Simulation summary

According to BEEF-vdW, tetragonal intermetallic TaNi6In [P4/mmm, tetragonal] has a density of states within about 0.2 eV of the Fermi level of 0.191 states/eV per atom.
According to LDA, rucklidgeite (PbBi2Te4) [R-3m] has a formation energy of -0.26 eV/atom. As measured, it has a formation enthalpy of -150 kJ/mol.
At the r2SCAN level, cubic Rh6La2BC [Fm-3m, cubic] shows a Poisson's ratio (Hill average) of 0.351, a longitudinal speed of sound in a polycrystal of 5.156 km/s, a transverse speed of sound in a polycrystal of 2.469 km/s and an elastic Debye temperature of 333.0 K.
At the TM level, orthorhombic WNbSiP [Imm2, orthorhombic] shows a density of states within about 0.2 eV of the Fermi level of 0.167 states/eV per atom and a mean Fermi velocity of 3.722 10⁵ m/s.
According to r2SCAN, monoclinic Al3Ti6C2N [Cm, monoclinic] has a formation energy of -0.97 eV/atom.
At the r2SCAN level, rhombohedral Zn4CdSe4Te [R3m, rhombohedral] ((11-20) in-plane biaxial strain of +1.6%) shows an energy relative to the unstrained cell of 4.297 meV/atom and a mean in-plane stress, positive in tension of 1.704 GPa.
According to PBEsol, tetragonal KAlO3 (potassium aluminum oxide) [P4mm, tetragonal] has a formation energy of -1.57 eV/atom.
At the r2SCAN level, trigonal LuInW2O8 (lutetium indium tungsten oxide) [P-3m1, trigonal] (remark: doubtful) shows a mean electron effective mass of 1.33 m_e.
According to rVV10, monoclinic W4S2TeSe5 [Cm, monoclinic] (remark: doubtful: it relaxed to a cell whose proportions differ from the given one's by over 8%) has a mean electron effective mass of 0.50 m_e.
According to optB88-vdW, cubic intermetallic HfAuSn [F-43m, cubic] has a lowest optical phonon at the zone centre (negative if imaginary) of 116.0 cm⁻¹.
According to PBEsol, tetragonal Zn2SSe [I-42d, tetragonal] ((110) in-plane biaxial strain of -0.5%) has an energy relative to the unstrained cell of 0.430 meV/atom and a mean in-plane stress, positive in tension of -0.666 GPa.
At the PBEsol level, cubic intermetallic MnCo2Sn [Fm-3m, cubic] (ε_[110] = +1.5%, uniaxial) shows a volume of 12.9 Å³/atom. Experimentally, unstrained MnCo2Sn (Fm-3m) has a volume of 13.57 Å³/atom (diffraction).